Calculated properties

[Stillinger-Weber (force field)] Cd₂HgZnS₄ (cadmium mercury zinc sulfide) (R3m, rhombohedral), +1% strain applied along the [11̄00] axis: volume = 23.6 Å³/atom
[hybrid DFT (HSE06)] Ca₂RhCuGa intermetallic (Imm2, orthorhombic), under 1.5 GPa: lowest optical phonon at the zone centre (negative if imaginary) = 105.5 cm⁻¹
[DFT (LDA)] MnP-type WP, +2% biaxial strain parallel to (010): volume = 14.4 Å³/atom [experiment: unstrained WP (Pnma): volume 14.39 Å³/atom (diffraction)]
[DFT (PBEsol)] B₄N₂PAs (R3m, rhombohedral), +0.8% strain applied along the [112̄0] axis: volume = 9.2 Å³/atom
[r2SCAN+D3(BJ)] Sn₄S₅ (tin sulfide) (I4/m, tetragonal): density of states within about 0.2 eV of the Fermi level = 0.379 states/eV per atom
[hybrid DFT (HSE06)] BaZnGa₃ intermetallic (I4mm, tetragonal): density of states within about 0.2 eV of the Fermi level = 0.315 states/eV per atom, shear modulus (Hill average) = 34.48 GPa, Young's modulus (Hill average) = 83.81 GPa, elastic constant C11 = 86.35 GPa, elastic constant C12 = 19.59 GPa, elastic constant C13 = 36.68 GPa
[optPBE-vdW] NbSn₂PtSe₈ (niobium tin platinum selenide) (P2/m, monoclinic): density of states within about 0.4 eV of the Fermi level = 0.384 states/eV per atom
[DFT (PBEsol)] NbNiCd intermetallic (F4̄3m, cubic): formation energy = 0.25 eV/atom
[HSEsol] W₆AlGa₂C₃ (tungsten aluminum gallium carbide) (Cm, monoclinic): density of states within about 0.4 eV of the Fermi level = 0.469 states/eV per atom, energy of mixing from W2GaC and W2AlC in the R3m structure = 5.689 meV/atom
[DFT (r2SCAN)] Zr₅Ni₃ intermetallic (P4/mmm, tetragonal), cell parameters taken from Ti₅Ni₃: density of states within about 0.2 eV of the Fermi level = 0.817 states/eV per atom
[DFT (PBEsol)] ZnZr2Sn (I4/mmm): formation energy = -0.45 eV/atom
[DFT (PBEsol)] RbKNaSb (rubidium potassium sodium antimonide) (P6₃mc, hexagonal): formation energy = -0.42 eV/atom
[hybrid DFT (HSE06)] Al₅N₂Sb₃ (Imm2, orthorhombic): computed band gap = 0.00 eV
[r2SCAN+D3(BJ)] Ca₂ZnAs₂ (calcium zinc arsenide) (Cmc2₁, orthorhombic) (remark: doubtful: it includes the strain energy of another functional's geometry): formation energy = -1.18 eV/atom
[rMS-RPBEl] Ra₄SbP₃H₄ (R3m, rhombohedral): electron effective mass = 0.55 m_e
[WC] Hg₂SiGeP₄ (I4̄, tetragonal): computed smallest direct gap = 0.598 eV